DFT results

formula  symmetry  system  measured  functional  remark  result
Ag$_8$Au  I4/mmm, No. 139  (110) facet, 12.2 Å film  -  r2SCAN meta-GGA  -  work function 4.2 eV
GdLa$_5$Mg$_2$Pt  Amm2, No. 38  -  -  r2SCAN+SOC  -  magnetic moment per atom 0.9 μ_B/atom
AgCaCuSi$_2$  I$\bar{4}$m2, No. 119  (100) facet, 4.1 Å film  -  HSE06 hybrid DFT  -  theoretical energy gap 0.0 eV
AgHfPd$_2$  P4/mmm, No. 123  neutral H$_{i}$, 32-atom cell  -  r2SCAN meta-GGA  -  electronic DOS in a window of about ±0.4 eV centered on the Fermi energy 0.337 states/eV per atom
HfTaTi2Se8  Cm  neutral H interstitial, 36-atom cell, from the pure elements  -  BEEF-vdW  doubtful: it includes the strain energy of another functional's geometry  formation energy E$_f$ 1.1 eV
Ba$_2$GaPt  R3m, No. 160  neutral V$_{Pt}$, 28-atom cell  -  rev-vdW-DF2  -  electronic DOS in a window of about ±0.4 eV centered on the Fermi energy 0.890 states/eV per atom
AuCoS$_2$  P6$_3$/mmc, No. 194  -  -  r2SCAN+rVV10  -  hole effective mass m$_h$* harmonically averaged over directions 0.861 m0
LiCu2TaSeS3  Cm  -  -  WC  -  mixing enthalpy with respect to P$\bar{4}$2m LiCu$_2$TaSe$_4$ and P$\bar{4}$2m LiCu$_2$TaS$_4$ -2.840 meV per atom
CdPb$_3$SeTe$_3$  Amm2, No. 38  (010) facet, 17.6 Å film  -  HSE06 hybrid DFT  -  theoretical minimum direct band gap 1.216 eV
NbPdSi  Pnma, No. 62  (010) facet, 7.5 Å film  -  rMS-RPBEl  -  electronic DOS in a window of about ±0.2 eV centered on the Fermi energy 0.725 states/eV per atom
CaCuIn  P$\bar{6}$2m, No. 189  (10$\bar{1}$0) facet, 6.4 Å film  -  DFT-LDA  doubtful  electronic DOS in a window of about ±0.2 eV centered on the Fermi energy 0.513 states/eV per atom
ScZr5Zn4  P4/mmm  -  -  DFT (PBEsol)  -  bulk modulus K 103 GPa
BaLaZn2Si2  P-3m1  -  -  r2SCAN+SOC  -  electronic DOS in a window of about ±0.4 eV centered on the Fermi energy 0.471 states/eV per atom
In3GaSe4  Pm-3m  -  -  optB88-vdW  -  atomic volume 25 Å³/atom
AsCa$_2$PSn$_2$  -  (110) thin film, about 12 Å thick, with Y for the outermost Ca  -  DFT-LDA  -  work function 4.1 eV
Au$_2$ScZn  Fm$\bar{3}$m, No. 225  -  -  r2SCAN+SOC  -  electronic DOS in a window of about ±0.4 eV centered on the Fermi energy 0.441 states/eV per atom
CaRuY$_2$  P4/mmm, No. 123  (110) facet, 7.2 Å film  -  rev-vdW-DF2  -  electronic DOS in a window of about ±0.2 eV centered on the Fermi energy 1.156 states/eV per atom
B2NP  P-4m2  neutral P-on-N antisite, 64-atom cell  -  r2SCAN-L  -  theoretical largest E$_g$ near the Fermi energy 1.305 eV; theoretical ε(lowest unoccupied) − ε(highest occupied) 1.305 eV
CrNaSe$_2$  R3m, No. 160  (11$\bar{2}$0) facet, 5.6 Å film  -  HSE06 hybrid DFT  -  maximum spin magnetic moment on a single atom 3.479 μ_B
Ge$_2$Se$_5$Sn$_6$Te$_3$  I4/mmm, No. 139  -  -  DFT (PBEsol)  -  enthalpy of formation -0.3 eV per atom
zircon-type lutetium orthovanadate  I4$_1$/amd, No. 141  P$_{O}$, 4.17% P  -  vdW-DF-cx  -  net spin magnetisation per cell 1 μ_B; maximum spin magnetic moment on a single atom 0.656 μ_B
MoTaW$_2$  P4mm, No. 99  -  -  DFT (PBEsol)  -  enthalpy of formation -0.1 eV per atom
ordered Si$_{0.5}$Ge$_{0.5}$  P2$_1$/m, No. 11  -  Si0.5Ge0.5 (alloy, amorphous): optical gap 1.43 eV (film, hydrogenated a-Si,Ge:H, about 50 at.% Ge, magnetron sputtered, Tauc plot)  HSEsol  -  theoretical largest E$_g$ near the Fermi energy 0.978 eV; theoretical ε(lowest unoccupied) − ε(highest occupied) 0.978 eV
L12 InNi$_3$  -  Pt$_{Ni}$, 1 in 24  -  optPBE-vdW  -  electronic DOS in a window of about ±0.4 eV centered on the Fermi energy 1.116 states/eV per atom; spin polarization near the Fermi level -25.25 %; net spin magnetisation per cell 5.202 μ_B; maximum spin magnetic moment on a single atom 0.249 μ_B
Ge$_5$S$_2$SeTe$_2$  Cm, No. 8  P$_{S}$ (site 1 of 2), 25% P  -  HSE06 hybrid DFT  -  theoretical ε(lowest unoccupied) − ε(highest occupied) 0.000 eV
La4Pt  I4/m  neutral H interstitial, 25-atom cell  -  r2SCAN meta-GGA  -  electronic DOS in a window of about ±0.4 eV centered on the Fermi energy 1.179 states/eV per atom
In2AlP3  Cmc21  (110) surface, 11.9 Å film  -  HSE12  -  valence band maximum below the vacuum level 6.0 eV
lithium niobate-type magnesium titanate  -  -  MgTiO3 (R-3): volume 10.25 Å³/atom (diffraction)  r2SCAN meta-GGA  -  atomic volume 10 Å³/atom
MgO$_8$V$_2$Zn$_2$  C2/m, No. 12  -  -  HSE06 hybrid DFT  -  average bond length from Mg to its 6 closest atoms 2.104 Å; average bond length from Zn to its 6 closest atoms 2.119 Å
In$_2$Te  C2/m, No. 12  (100) facet, 12.5 Å film  -  r2SCAN meta-GGA  -  electronic DOS in a window of about ±0.2 eV centered on the Fermi energy 0.215 states/eV per atom
SbSe$_2$  P$\bar{3}$m1, No. 164  free-standing 2D crystal, 2 layers  -  rVV10  -  electronic DOS in a window of about ±0.2 eV centered on the Fermi energy 0.613 states/eV per atom
Ge6SSeTe4  P1  -  -  rev-vdW-DF2  -  theoretical largest E$_g$ near the Fermi energy 0.336 eV; theoretical ε(lowest unoccupied) − ε(highest occupied) 0.336 eV